Relaxed structures from a DFT study of W on As's site in As2Se3 (P21/c)

They can include metastable forms and reference structures, such as a clean host or a free molecule. Learned potentials proposed many of the starting structures, and made any amorphous part.

A periodic cell (As23Se36W, charge -1, atomic moments summing to 1.6 μB), relaxed in r2SCAN+rVV10:
60
Lattice="0 9.9959 0 0.1042 0 12.0943 12.9675 0 0.0064" pbc="T T T"
As 12.322 6.803 0.148
As 3.706 6.771 0.205
As 8.091 6.822 0.226
Se 10.568 2.145 1.131
Se 0.02 8.86 1.207
Se 8.634 8.943 1.191
Se 4.365 8.817 1.253
Se 6.305 1.989 1.476
Se 2.153 2.114 1.513
Se 10.762 6.055 1.818
Se 6.567 5.938 1.941
Se 2.158 5.96 1.91
As 9.121 2.96 2.888
As 1.565 8.091 2.892
As 5.942 8.054 2.925
As 10.228 8.245 2.877
As 0.654 2.973 3.248
As 5.167 2.997 3.432
Se 9.254 0.924 4.173
Se 12.927 0.855 4.178
Se 4.454 0.886 4.327
Se 10.696 4.058 4.463
Se 0.17 7.054 4.613
Se 8.833 7.181 4.597
Se 4.56 7.025 4.651
Se 2.216 3.79 4.902
Se 6.844 3.666 5.097
W 11.149 2.044 5.564
As 2.811 1.737 5.942
As 1.569 8.268 6.222
As 5.981 8.224 6.255
As 10.245 8.27 6.266
As 7.251 1.732 6.513
Se 10.898 6.16 7.214
Se 9.483 2.146 7.322
Se 6.547 6.13 7.296
Se 2.235 6.213 7.269
Se 12.822 2.795 7.362
Se 4.158 2.99 7.575
Se 4.429 9.087 7.948
Se 13.005 9.084 7.942
Se 8.742 8.961 8.057
As 12.441 6.937 8.919
As 3.816 6.972 8.938
As 8.115 6.824 8.989
As 6.621 1.861 9.15
As 2.691 2.043 9.31
As 11.58 1.961 9.29
Se 6.331 4.05 10.075
Se 10.957 4.125 10.134
Se 2.249 4.188 10.307
Se 11.046 8.015 10.617
Se 8.513 1.279 10.654
Se 6.729 7.915 10.678
Se 2.429 7.995 10.672
Se 4.219 1.217 11.025
Se 0.244 1.255 10.958
As 9.233 3.333 11.668
As 4.962 3.265 12.023
As 0.764 3.303 12.051

A periodic cell (As47Se72W, charge +1, atomic moments summing to 1.7 μB), relaxed in r2SCAN+rVV10:
120
Lattice="0.1042 9.9959 12.0943 -0.1042 9.9959 -12.0943 -12.9675 9.9959 -0.0064" pbc="T T T"
Se -2.402 12.061 -10.796
Se -6.415 15.89 -10.261
As -11.36 18.013 -9.251
As -3.812 13.128 -9.167
Se -0.483 10.905 -7.756
Se -4 11.053 -7.829
Se -2.167 14.048 -7.554
Se -12.752 16.982 -7.525
Se -8.406 16.963 -7.524
Se -6.442 13.768 -7.265
As -5.81 11.71 -6.239
W -2.104 12.109 -6.247
As -10.329 21.715 -6.164
As -2.674 8.243 -5.905
As -11.356 18.225 -5.937
As -7 18.18 -5.928
Se -2.04 6.187 -4.865
Se -2.048 16.135 -4.875
Se -10.711 16.176 -4.874
Se -4.168 12.75 -4.781
Se -6.35 16.142 -4.842
Se -8.834 12.968 -4.638
Se -8.908 22.939 -4.595
Se -0.443 12.785 -4.548
Se -4.201 9.063 -4.177
Se -12.856 19.072 -4.209
Se -8.507 19.05 -4.212
Se -4.173 19.057 -4.212
As -4.792 6.938 -3.201
As -0.452 6.959 -3.205
As -9.123 16.944 -3.215
As -0.468 16.915 -3.204
As -4.767 16.955 -3.194
As -10.179 11.954 -2.896
As -5.975 21.94 -2.892
As -10.299 21.967 -2.838
As -6.114 11.904 -2.702
As -1.713 11.859 -2.693
Se -2.174 4.082 -1.983
Se -10.755 14.024 -1.827
Se -2.316 14.021 -1.793
Se -6.512 14.131 -1.826
Se -10.836 24.092 -1.839
Se -6.206 7.955 -1.481
Se -1.858 7.997 -1.489
Se -1.873 17.947 -1.486
Se -10.51 17.963 -1.48
Se -6.177 17.974 -1.475
Se -8.374 11.194 -1.345
Se -4.367 21.176 -1.254
Se -0.012 1.163 -1.23
Se -8.696 21.17 -1.192
Se -4.54 11.149 -1.079
Se -12.975 21.174 -1.131
As -3.724 3.279 -0.294
As -8.043 23.227 -0.155
As -12.344 13.191 -0.143
As -3.821 13.237 -0.061
As -8.005 13.257 -0.083
As -12.345 23.246 -0.116
As -4.794 6.75 0.12
As -0.451 6.774 0.088
As -9.12 16.724 0.115
As -0.488 16.725 0.131
As -4.767 16.764 0.13
As -9.139 26.735 0.123
Se -8.49 8.792 1.179
Se -4.175 8.8 1.188
Se -12.777 18.795 1.183
Se -8.479 18.77 1.173
Se -4.141 18.812 1.191
Se -12.833 28.783 1.176
Se -6.607 21.988 1.434
Se -10.996 11.942 1.476
Se -6.677 12.004 1.527
Se -2.374 12.004 1.48
Se -10.926 22.02 1.464
Se -1.996 5.927 1.771
Se -10.627 15.865 1.837
Se -6.275 15.893 1.854
Se -2.003 15.882 1.854
Se -10.644 25.895 1.852
As -6.913 8.004 2.843
As -2.576 8.022 2.825
As -11.205 17.984 2.836
As -6.901 18.001 2.84
As -2.56 18.007 2.849
As -12.451 12.883 3.226
As -8.116 13.022 3.241
As -3.748 13.002 3.235
As -12.345 23.008 3.183
As -7.978 23.005 3.19
Se -8.722 10.886 4.196
Se -4.347 10.878 4.202
Se -12.929 20.875 4.15
Se -8.578 20.883 4.165
Se -3.989 7.02 4.556
Se -12.624 16.989 4.56
Se -8.293 16.986 4.574
Se -3.977 17.023 4.588
Se -10.754 23.775 4.839
Se -10.909 13.752 4.864
Se -6.524 13.77 4.891
Se -2.133 13.756 4.871
As -5.864 11.706 5.916
As -1.466 11.697 5.891
As -10.127 21.707 5.863
As -2.565 8.205 6.161
As -11.228 18.209 6.161
As -6.888 18.213 6.164
Se -10.574 16.162 7.219
Se -6.272 16.165 7.232
Se -4.452 12.942 7.485
Se -0.038 12.923 7.469
Se -12.747 19.034 7.885
Se -8.421 19.078 7.878
As -9.013 16.966 8.893
As -1.472 11.935 9.183
Se -6.453 14.069 10.195
Se -10.423 17.979 10.619

A periodic cell (As47Se72W, charge -1, atomic moments summing to 1.5 μB), relaxed in r2SCAN+rVV10:
120
Lattice="0.1042 9.9959 12.0943 -0.1042 9.9959 -12.0943 -12.9675 9.9959 -0.0064" pbc="T T T"
Se -2.439 12.096 -10.583
Se -6.439 15.861 -10.244
As -11.418 17.98 -9.246
As -3.422 13.38 -8.697
Se -0.524 10.878 -7.895
Se -4.015 10.539 -7.517
Se -1.599 14.375 -7.542
Se -12.794 16.929 -7.523
Se -8.447 16.916 -7.518
Se -6.416 13.542 -7.217
W -2.309 12.249 -6.671
As -5.778 11.478 -6.128
As -10.363 21.691 -6.139
As -11.416 18.213 -5.953
As -2.748 8.14 -5.915
As -7.047 18.162 -5.948
Se -4.055 12.773 -4.993
Se -10.756 16.176 -4.862
Se -2.087 16.198 -4.856
Se -2.103 6.085 -4.806
Se -0.613 12.795 -4.767
Se -6.387 16.134 -4.849
Se -8.914 12.961 -4.595
Se -8.948 22.94 -4.575
Se -12.948 19.074 -4.278
Se -4.243 9 -4.178
Se -8.55 19.054 -4.235
Se -4.253 19.08 -4.209
As -4.831 6.893 -3.172
As -0.518 6.976 -3.221
As -9.155 16.955 -3.22
As -4.819 16.966 -3.193
As -0.505 16.965 -3.196
As -1.857 11.934 -2.886
As -10.32 11.962 -2.857
As -5.973 21.935 -2.78
As -10.386 21.997 -2.833
As -6.155 12.047 -2.743
Se -2.208 4.1 -1.833
Se -10.912 14.06 -1.835
Se -6.672 14.144 -1.773
Se -2.374 14.067 -1.846
Se -10.922 24.117 -1.834
Se -6.25 7.946 -1.47
Se -1.912 8.059 -1.529
Se -10.516 18.002 -1.484
Se -6.221 17.996 -1.468
Se -1.922 17.966 -1.468
Se -0.137 11.219 -1.277
Se -0.062 1.152 -1.197
Se -8.716 11.192 -1.201
Se -8.816 21.171 -1.166
Se -4.593 11.203 -1.144
Se -4.364 21.221 -1.114
As -12.494 23.238 -0.168
As -3.714 3.296 -0.064
As -12.393 13.168 -0.092
As -3.856 13.245 -0.102
As -8.124 23.203 -0.095
As -8.198 13.236 -0.048
As -4.833 6.75 0.131
As -0.467 6.899 0.051
As -0.545 16.705 0.126
As -9.141 16.753 0.122
As -4.828 16.751 0.127
As -9.174 26.713 0.127
Se -8.533 8.765 1.195
Se -4.26 8.83 1.18
Se -8.454 18.794 1.185
Se -4.199 18.778 1.235
Se -12.769 18.922 1.151
Se -12.911 28.75 1.206
Se -10.94 11.893 1.424
Se -11.078 22.039 1.449
Se -6.767 11.988 1.497
Se -2.426 11.992 1.461
Se -6.652 22.01 1.469
Se -1.98 6.008 1.7
Se -2.06 15.827 1.824
Se -10.668 15.949 1.85
Se -6.338 15.865 1.847
Se -10.696 25.87 1.84
As -2.617 8.069 2.786
As -11.197 18.105 2.804
As -6.955 7.964 2.852
As -2.644 17.922 2.888
As -6.91 17.97 2.87
As -12.411 12.835 3.169
As -3.806 12.98 3.224
As -12.451 23.03 3.202
As -8.158 12.958 3.256
As -8.001 22.958 3.267
Se -8.728 10.833 4.244
Se -4.401 10.864 4.22
Se -0.063 10.906 4.186
Se -8.7 20.845 4.195
Se -3.979 7.041 4.551
Se -4.026 16.843 4.594
Se -8.34 16.969 4.589
Se -12.605 17.149 4.563
Se -10.835 23.769 4.85
Se -10.896 13.712 4.86
Se -6.553 13.746 4.895
Se -2.235 13.767 4.893
As -1.553 11.717 5.937
As -10.203 21.718 5.913
As -5.903 11.701 5.959
As -2.61 8.26 6.168
As -6.911 18.176 6.187
As -11.211 18.299 6.204
Se -10.639 16.2 7.211
Se -6.314 16.116 7.258
Se -4.502 12.938 7.549
Se -0.138 12.941 7.515
Se -12.76 19.097 7.921
Se -8.406 19.057 7.914
As -9.054 16.944 8.893
As -1.55 11.971 9.27
Se -6.534 14.056 10.256
Se -10.454 17.962 10.623

A periodic cell (As47Se72W, charge -3), relaxed in r2SCAN+rVV10:
120
Lattice="0.1042 9.9959 12.0943 -0.1042 9.9959 -12.0943 -12.9675 9.9959 -0.0064" pbc="T T T"
Se -2.34 12.068 -10.662
Se -6.452 15.883 -10.201
As -11.51 18.017 -9.28
As -3.424 13.172 -8.674
Se -0.17 10.869 -8.007
Se -1.653 14.314 -7.576
Se -3.676 10.298 -7.542
Se -12.865 16.978 -7.525
Se -8.452 17.003 -7.515
Se -6.403 13.626 -6.955
W -2.103 12.079 -6.783
As -10.271 21.754 -6.217
As -11.474 18.247 -5.968
As -7.038 18.244 -5.958
As -2.775 8.155 -5.877
As -5.858 11.746 -5.486
Se -3.655 12.579 -5.006
Se -0.371 12.613 -4.896
Se -10.738 16.213 -4.896
Se -6.363 16.23 -4.85
Se -2.08 16.198 -4.904
Se -2.171 5.996 -4.768
Se -8.98 12.954 -4.582
Se -0.049 9.018 -4.26
Se -8.561 19.118 -4.254
Se -4.196 19.132 -4.252
Se -4.271 8.975 -4.114
As -9.139 17.003 -3.255
As -4.852 6.846 -3.165
As -0.559 6.877 -3.241
As -4.783 17.041 -3.183
As -0.533 16.974 -3.212
As -1.658 11.882 -2.974
As -6.43 11.8 -2.921
As -10.455 11.974 -2.875
As -10.239 22.008 -2.848
As -5.938 21.963 -2.814
Se -6.752 14.02 -2.096
Se -2.205 4.105 -1.858
Se -2.138 14.023 -1.895
Se -10.967 14.115 -1.909
Se -10.808 24.114 -1.827
Se -6.304 7.889 -1.464
Se -1.916 7.997 -1.527
Se -4.518 11.231 -1.465
Se -10.5 18.011 -1.494
Se -6.159 18.037 -1.466
Se -1.95 17.983 -1.507
Se -12.909 21.166 -1.348
Se -0.054 1.18 -1.217
Se -8.919 11.178 -1.177
Se -8.676 21.181 -1.163
Se -4.342 21.208 -1.166
As -3.794 13.24 -0.307
As -8.169 13.254 -0.222
As -12.4 23.185 -0.194
As -3.659 3.255 -0.065
As -12.385 13.213 -0.117
As -8.016 23.2 -0.031
As -4.87 6.722 0.13
As -0.476 6.853 0.054
As -0.669 16.603 0.122
As -9.079 16.786 0.09
As -9.213 26.69 0.143
As -4.636 16.819 0.19
Se -4.269 8.83 1.103
Se -12.747 18.886 1.124
Se -8.574 8.763 1.184
Se -0.028 18.713 1.184
Se -8.403 18.809 1.185
Se -2.468 11.924 1.318
Se -10.863 11.988 1.346
Se -6.701 12.022 1.322
Se -4.242 18.918 1.3
Se -10.978 22.001 1.448
Se -6.546 22.018 1.55
Se -2.007 6.017 1.716
Se -2.254 15.794 1.66
Se -6.257 15.89 1.818
Se -10.607 15.952 1.812
Se -10.743 25.878 1.849
As -2.64 8.109 2.744
As -6.971 8.018 2.833
As -11.174 18.093 2.783
As -6.846 17.978 2.868
As -2.692 18.274 3.034
As -12.283 12.925 3.125
As -8.061 13.002 3.122
As -3.772 12.986 3.089
As -12.41 22.998 3.14
As -7.854 22.972 3.408
Se -8.633 10.889 4.129
Se -0.061 10.889 4.143
Se -4.358 10.89 4.154
Se -8.614 20.85 4.252
Se -3.995 7.085 4.514
Se -12.587 17.11 4.522
Se -4.028 16.918 4.599
Se -8.303 16.988 4.583
Se -10.72 13.797 4.79
Se -6.465 13.788 4.782
Se -2.197 13.789 4.764
Se -10.831 23.754 4.817
As -1.565 11.747 5.867
As -5.861 11.754 5.889
As -10.21 21.697 5.882
As -2.583 8.268 6.121
As -6.872 18.19 6.191
As -11.207 18.269 6.178
Se -10.648 16.185 7.211
Se -6.339 16.105 7.255
Se -0.138 12.936 7.461
Se -8.734 12.979 7.482
Se -4.47 12.98 7.502
Se -8.42 19.042 7.906
Se -12.761 19.095 7.885
As -9.064 16.928 8.895
As -1.543 11.981 9.235
Se -6.45 14.074 10.294
Se -10.48 17.934 10.625

A periodic cell (As47Se72W, atomic moments summing to 0.9 μB), relaxed in r2SCAN+rVV10:
120
Lattice="0.1042 9.9959 12.0943 -0.1042 9.9959 -12.0943 -12.9675 9.9959 -0.0064" pbc="T T T"
Se -2.428 12.105 -10.552
Se -6.44 15.883 -10.23
As -11.417 17.977 -9.231
As -3.412 13.395 -8.67
Se -0.561 10.898 -7.86
Se -4.033 10.554 -7.488
Se -1.568 14.354 -7.514
Se -12.793 16.92 -7.515
Se -8.437 16.94 -7.512
Se -6.47 13.569 -7.26
W -2.34 12.246 -6.616
As -5.832 11.516 -6.165
As -10.327 21.689 -6.131
As -2.737 8.13 -5.905
As -11.42 18.208 -5.945
As -7.04 18.181 -5.94
Se -4.168 12.858 -5.003
Se -10.751 16.177 -4.856
Se -6.353 16.154 -4.856
Se -2.104 6.086 -4.787
Se -2.055 16.21 -4.846
Se -0.649 12.802 -4.734
Se -8.922 12.995 -4.656
Se -8.924 22.938 -4.567
Se -12.949 19.065 -4.264
Se -4.244 8.996 -4.178
Se -8.545 19.062 -4.229
Se -4.216 19.104 -4.208
As -4.815 6.897 -3.152
As -0.511 6.969 -3.201
As -9.151 16.963 -3.22
As -4.783 16.991 -3.201
As -0.478 16.974 -3.179
As -1.881 11.923 -2.867
As -10.25 11.989 -2.91
As -5.934 21.932 -2.772
As -10.387 22.005 -2.839
As -6.276 11.975 -2.649
Se -10.935 24.129 -1.854
Se -2.149 4.098 -1.818
Se -10.811 14.034 -1.808
Se -2.437 14.051 -1.832
Se -6.615 14.198 -1.751
Se -6.239 7.949 -1.456
Se -1.909 8.05 -1.513
Se -10.515 17.999 -1.481
Se -6.19 18.001 -1.468
Se -1.908 17.977 -1.462
Se -8.382 11.223 -1.357
Se -0.155 11.231 -1.275
Se -0.025 1.133 -1.2
Se -8.816 21.182 -1.177
Se -4.649 11.166 -1.094
Se -4.322 21.23 -1.103
As -12.496 23.257 -0.18
As -3.679 3.307 -0.06
As -12.358 13.141 -0.095
As -3.891 13.244 -0.074
As -8.121 23.221 -0.121
As -8.075 13.274 -0.003
As -0.457 6.889 0.061
As -0.537 16.716 0.135
As -9.14 16.752 0.121
As -4.788 16.771 0.128
As -9.171 26.739 0.132
As -4.822 6.756 0.152
Se -8.533 8.784 1.209
Se -4.233 8.824 1.206
Se -8.435 18.785 1.178
Se -12.763 18.916 1.153
Se -12.912 28.755 1.226
Se -4.173 18.788 1.251
Se -10.918 11.879 1.433
Se -11.084 22.05 1.427
Se -6.656 22.029 1.446
Se -6.703 12.002 1.548
Se -2.437 11.996 1.461
Se -1.968 6.006 1.719
Se -2.053 15.824 1.828
Se -6.305 15.862 1.841
Se -10.689 25.879 1.839
Se -10.662 15.952 1.853
As -2.586 8.069 2.81
As -11.188 18.108 2.807
As -6.942 7.991 2.862
As -2.623 17.916 2.903
As -6.894 17.965 2.867
As -12.407 12.838 3.196
As -12.46 23.036 3.183
As -8.045 22.972 3.213
As -8.129 13 3.291
As -3.791 12.988 3.251
Se -8.7 10.856 4.238
Se -4.379 10.865 4.236
Se -0.038 10.901 4.172
Se -8.713 20.849 4.151
Se -3.957 7.044 4.566
Se -4.019 16.843 4.605
Se -8.321 16.977 4.596
Se -12.591 17.15 4.568
Se -10.846 23.786 4.832
Se -10.879 13.707 4.868
Se -6.529 13.766 4.929
Se -2.198 13.762 4.904
As -1.508 11.711 5.941
As -10.223 21.712 5.854
As -5.875 11.708 5.975
As -2.581 8.268 6.172
As -6.88 18.18 6.187
As -11.203 18.308 6.206
Se -10.606 16.225 7.228
Se -6.321 16.134 7.29
Se -0.087 12.928 7.529
Se -4.468 12.939 7.558
Se -12.75 19.103 7.923
Se -8.399 19.092 7.902
As -9.037 16.989 8.916
As -1.52 11.965 9.28
Se -6.507 14.054 10.248
Se -10.442 18.014 10.639

A periodic cell (As47Se72W, charge +2, atomic moments summing to 0.8 μB), relaxed in r2SCAN+rVV10:
120
Lattice="0.1042 9.9959 12.0943 -0.1042 9.9959 -12.0943 -12.9675 9.9959 -0.0064" pbc="T T T"
Se -2.488 12.054 -10.737
Se -6.465 15.91 -10.265
As -11.393 18.019 -9.239
As -3.937 13.035 -9.112
Se -0.649 11.016 -7.905
Se -4.112 10.975 -7.77
Se -2.26 14.283 -7.561
Se -12.796 16.996 -7.52
Se -8.448 16.97 -7.515
Se -6.545 13.765 -7.233
W -2.29 12.275 -6.442
As -5.955 11.717 -6.179
As -10.386 21.698 -6.173
As -2.7 8.261 -5.884
As -11.385 18.214 -5.928
As -7.052 18.197 -5.919
Se -2.084 6.198 -4.856
Se -10.739 16.165 -4.867
Se -4.216 12.757 -4.846
Se -6.389 16.167 -4.824
Se -2.118 16.152 -4.85
Se -0.686 12.514 -4.67
Se -8.944 12.966 -4.63
Se -8.988 22.94 -4.595
Se -4.242 9.096 -4.173
Se -12.868 19.056 -4.194
Se -8.56 19.07 -4.205
Se -4.213 19.091 -4.198
As -4.852 6.976 -3.201
As -0.491 6.951 -3.197
As -0.509 16.95 -3.195
As -9.168 16.963 -3.206
As -4.813 16.993 -3.176
As -10.277 11.95 -2.891
As -6.046 21.955 -2.872
As -10.372 21.968 -2.837
As -1.941 11.845 -2.638
As -6.292 11.943 -2.643
Se -2.248 4.111 -1.924
Se -10.956 24.094 -1.868
Se -10.838 14.027 -1.828
Se -2.42 14.054 -1.816
Se -6.635 14.188 -1.798
Se -6.269 7.992 -1.484
Se -1.902 8.009 -1.501
Se -10.571 17.981 -1.482
Se -6.226 18.012 -1.459
Se -1.913 17.969 -1.475
Se -8.431 11.214 -1.338
Se -0.126 1.172 -1.195
Se -0.153 11.197 -1.166
Se -8.785 21.194 -1.171
Se -4.441 21.212 -1.207
Se -4.668 11.196 -1.053
As -3.812 3.318 -0.253
As -8.127 23.265 -0.155
As -12.422 13.208 -0.148
As -3.929 13.291 -0.059
As -12.464 23.26 -0.141
As -8.094 13.294 -0.041
As -4.849 6.786 0.113
As -0.5 6.804 0.089
As -9.183 16.747 0.114
As -0.526 16.742 0.138
As -4.822 16.792 0.14
As -9.198 26.754 0.122
Se -8.545 8.805 1.186
Se -4.237 8.834 1.187
Se -12.841 18.825 1.184
Se -8.546 18.79 1.18
Se -4.17 18.829 1.204
Se -12.86 28.796 1.184
Se -11.043 22.038 1.439
Se -11.065 11.963 1.474
Se -6.745 12.048 1.542
Se -2.475 12.053 1.469
Se -6.675 22.046 1.453
Se -2.075 5.957 1.751
Se -10.689 15.895 1.837
Se -10.696 25.903 1.848
Se -6.33 15.914 1.86
Se -2.037 15.89 1.858
As -6.963 8.018 2.849
As -2.633 8.055 2.819
As -11.265 18.013 2.836
As -6.97 18.016 2.846
As -2.583 18.015 2.854
As -12.483 12.984 3.179
As -3.831 13.043 3.249
As -12.448 23.029 3.175
As -8.087 23.032 3.203
As -8.19 13.054 3.259
Se -8.779 10.901 4.182
Se -4.427 10.913 4.203
Se -0.049 10.902 4.167
Se -8.672 20.896 4.157
Se -4.056 7.067 4.562
Se -12.681 17.009 4.56
Se -8.359 17.01 4.584
Se -4.011 17.06 4.6
Se -10.845 23.785 4.834
Se -10.978 13.751 4.892
Se -6.601 13.797 4.911
Se -2.203 13.782 4.879
As -5.938 11.729 5.926
As -1.546 11.724 5.909
As -10.236 21.706 5.852
As -2.614 8.227 6.173
As -11.292 18.229 6.166
As -6.957 18.243 6.17
Se -10.633 16.188 7.23
Se -6.334 16.201 7.235
Se -0.12 12.938 7.505
Se -4.526 12.961 7.504
Se -12.807 19.065 7.89
Se -8.495 19.109 7.883
As -9.074 16.997 8.904
As -1.573 11.963 9.214
Se -6.532 14.089 10.201
Se -10.484 18.014 10.629

A periodic cell (As47Se72W, charge +3), relaxed in r2SCAN+rVV10:
120
Lattice="0.1042 9.9959 12.0943 -0.1042 9.9959 -12.0943 -12.9675 9.9959 -0.0064" pbc="T T T"
Se -2.476 12.086 -10.762
Se -6.447 15.912 -10.273
As -11.366 18.006 -9.24
As -3.868 13.093 -9.129
Se -0.614 11.019 -7.889
Se -4.017 11.017 -7.811
Se -2.091 14.322 -7.561
Se -8.423 16.95 -7.521
Se -12.775 16.99 -7.525
Se -6.503 13.757 -7.221
W -2.145 12.315 -6.458
As -5.891 11.684 -6.232
As -10.367 21.69 -6.179
As -2.705 8.257 -5.893
As -11.356 18.202 -5.937
As -7.034 18.181 -5.922
Se -2.063 6.21 -4.86
Se -4.122 12.705 -4.92
Se -10.722 16.16 -4.865
Se -6.359 16.161 -4.819
Se -2.099 16.171 -4.849
Se -0.699 12.736 -4.655
Se -8.93 12.964 -4.654
Se -8.984 22.93 -4.594
Se -4.247 9.095 -4.185
Se -12.844 19.092 -4.223
Se -8.551 19.065 -4.223
Se -4.209 19.095 -4.218
As -4.84 6.978 -3.197
As -0.48 6.997 -3.206
As -9.153 16.967 -3.207
As -4.801 17.01 -3.168
As -0.488 16.962 -3.188
As -10.255 11.947 -2.919
As -6.007 21.962 -2.882
As -10.333 21.956 -2.816
As -1.962 11.832 -2.6
As -6.307 12.001 -2.643
Se -2.209 4.12 -1.952
Se -10.952 24.081 -1.864
Se -10.807 14.016 -1.848
Se -2.4 14.062 -1.816
Se -6.653 14.217 -1.754
Se -6.26 8.005 -1.489
Se -1.893 8.032 -1.502
Se -10.555 17.992 -1.486
Se -6.215 18.041 -1.462
Se -1.896 17.981 -1.475
Se -8.364 11.21 -1.367
Se -0.125 1.162 -1.199
Se -0.18 11.199 -1.158
Se -8.735 21.196 -1.166
Se -4.422 21.222 -1.203
Se -4.63 11.208 -1.086
As -3.792 3.351 -0.295
As -12.401 13.201 -0.18
As -12.449 23.27 -0.13
As -8.068 23.269 -0.147
As -8.1 13.283 -0.007
As -3.906 13.295 -0.049
As -4.838 6.804 0.109
As -0.481 6.824 0.084
As -9.171 16.758 0.113
As -4.815 16.819 0.139
As -0.508 16.757 0.139
As -9.172 26.76 0.117
Se -8.517 8.811 1.183
Se -4.218 8.849 1.183
Se -12.824 18.838 1.185
Se -8.533 18.796 1.181
Se -4.148 18.849 1.207
Se -12.825 28.802 1.183
Se -10.999 11.973 1.447
Se -11.021 22.043 1.43
Se -2.461 12.054 1.471
Se -6.623 22.047 1.462
Se -6.707 12.05 1.553
Se -2.072 5.964 1.733
Se -10.689 15.901 1.832
Se -2.033 15.9 1.846
Se -10.677 25.9 1.833
Se -6.323 15.925 1.851
As -2.624 8.054 2.815
As -11.249 18.019 2.837
As -6.958 18.022 2.85
As -6.943 8.014 2.851
As -2.579 18.014 2.859
As -12.426 12.997 3.126
As -12.429 23.032 3.167
As -8.041 23.035 3.205
As -8.151 13.05 3.273
As -3.804 13.064 3.26
Se -8.747 10.895 4.201
Se -4.384 10.922 4.2
Se -0.031 10.907 4.156
Se -8.622 20.897 4.154
Se -4.028 7.039 4.558
Se -12.668 17.016 4.557
Se -8.344 17.002 4.578
Se -4.01 17.053 4.592
Se -10.828 23.783 4.826
Se -10.961 13.748 4.871
Se -6.58 13.798 4.926
Se -2.176 13.798 4.885
As -10.215 21.7 5.826
As -5.893 11.727 5.928
As -1.525 11.728 5.898
As -2.599 8.234 6.161
As -11.267 18.222 6.164
As -6.938 18.229 6.164
Se -10.609 16.179 7.222
Se -6.305 16.192 7.23
Se -0.091 12.937 7.495
Se -4.492 12.974 7.501
Se -12.79 19.065 7.877
Se -8.481 19.101 7.87
As -9.052 16.991 8.902
As -1.553 11.962 9.193
Se -6.486 14.096 10.202
Se -10.457 18.017 10.621

A periodic cell (As47Se72W, charge +1, atomic moments summing to 1.7 μB), relaxed in r2SCAN+rVV10:
120
Lattice="0.1042 9.9959 12.0943 -0.1042 9.9959 -12.0943 -12.9675 9.9959 -0.0064" pbc="T T T"
Se -2.408 12.058 -10.786
Se -6.42 15.895 -10.264
As -3.822 13.132 -9.171
As -11.357 18.018 -9.248
Se -0.49 10.909 -7.766
Se -3.997 11.063 -7.822
Se -2.186 14.071 -7.558
Se -12.747 16.982 -7.528
Se -8.403 16.962 -7.526
Se -6.455 13.763 -7.248
W -2.1 12.14 -6.26
As -5.819 11.697 -6.241
As -10.328 21.714 -6.165
As -2.671 8.238 -5.899
As -11.353 18.221 -5.934
As -6.998 18.179 -5.928
Se -2.027 6.183 -4.864
Se -2.036 16.129 -4.879
Se -10.701 16.172 -4.876
Se -4.166 12.682 -4.756
Se -6.334 16.145 -4.847
Se -0.451 12.831 -4.56
Se -8.835 12.969 -4.633
Se -8.914 22.949 -4.596
Se -4.205 9.056 -4.176
Se -8.515 19.047 -4.22
Se -12.86 19.071 -4.214
Se -4.174 19.054 -4.216
As -4.794 6.933 -3.195
As -0.451 6.961 -3.198
As -9.121 16.944 -3.212
As -0.465 16.908 -3.2
As -4.762 16.955 -3.189
As -10.179 11.942 -2.9
As -5.981 21.935 -2.895
As -10.297 21.968 -2.841
As -6.126 11.9 -2.699
As -1.703 11.864 -2.709
Se -2.166 4.078 -1.967
Se -10.758 14.013 -1.831
Se -2.301 14.018 -1.792
Se -6.51 14.124 -1.824
Se -10.834 24.092 -1.84
Se -6.206 7.96 -1.482
Se -1.856 8.001 -1.487
Se -10.509 17.963 -1.48
Se -6.174 17.974 -1.474
Se -1.867 17.95 -1.488
Se -8.395 11.187 -1.329
Se -0.03 1.154 -1.217
Se -8.71 21.166 -1.19
Se -4.385 21.17 -1.244
Se -4.541 11.145 -1.09
Se -0.009 11.182 -1.128
As -3.729 3.27 -0.293
As -8.043 23.221 -0.152
As -12.343 13.182 -0.148
As -3.819 13.233 -0.074
As -8.017 13.251 -0.083
As -12.343 23.246 -0.122
As -4.792 6.758 0.124
As -0.451 6.779 0.095
As -9.117 16.729 0.119
As -0.483 16.73 0.131
As -4.763 16.768 0.133
As -9.137 26.744 0.124
Se -8.477 8.799 1.174
Se -4.162 8.807 1.185
Se -12.765 18.797 1.182
Se -8.468 18.776 1.171
Se -4.125 18.814 1.188
Se -12.816 28.788 1.168
Se -6.628 21.977 1.44
Se -10.968 11.946 1.473
Se -6.672 12.01 1.523
Se -2.373 12.002 1.473
Se -10.925 22.018 1.462
Se -2.001 5.931 1.773
Se -10.63 15.869 1.833
Se -6.278 15.896 1.849
Se -2.006 15.885 1.843
Se -10.65 25.903 1.843
As -6.911 8.007 2.846
As -2.576 8.025 2.833
As -11.203 17.983 2.843
As -6.899 18.002 2.845
As -2.553 18.007 2.852
As -12.445 12.876 3.219
As -8.118 13.021 3.232
As -3.748 13.004 3.224
As -12.344 23.011 3.176
As -7.983 23.005 3.192
Se -8.716 10.889 4.196
Se -4.345 10.882 4.199
Se -12.927 20.884 4.154
Se -8.582 20.883 4.167
Se -3.99 7.019 4.558
Se -12.621 16.983 4.562
Se -8.293 16.987 4.575
Se -3.971 17.024 4.586
Se -10.767 23.778 4.848
Se -10.919 13.747 4.867
Se -6.536 13.775 4.887
Se -2.144 13.766 4.868
As -5.87 11.711 5.908
As -1.469 11.708 5.889
As -10.129 21.71 5.863
As -2.562 8.199 6.164
As -11.228 18.201 6.167
As -6.889 18.211 6.17
Se -10.566 16.156 7.221
Se -6.264 16.163 7.228
Se -4.46 12.939 7.485
Se -0.043 12.924 7.477
Se -12.749 19.027 7.887
Se -8.428 19.075 7.877
As -9.013 16.964 8.898
As -1.474 11.934 9.185
Se -6.45 14.062 10.203
Se -10.42 17.987 10.616
